compound  symmetry  case  theory  calculated band gap [eV]  observed
tetragonal Rh$_{3}$Si  P4/mmm, #123  -  DFT-PBEsol  0.0  -
rhombohedral AlNi$_{3}$Zn$_{3}$  R-3m, #166  -  DFT-HSE06  0.0  -
palmierite-type Ba$_{3}$Nb$_{2}$O$_{8}$  -  -3% biaxial strain in the (10-10) plane, other dimensions held  DSH  7.7  -
WZ InP  -  +1.5% uniaxial strain along [1-100], other dimensions held  DFT (LDA)  0.3  InP (P63mc): band gap 1.42 eV (nanostructure, 300 K, photoluminescence)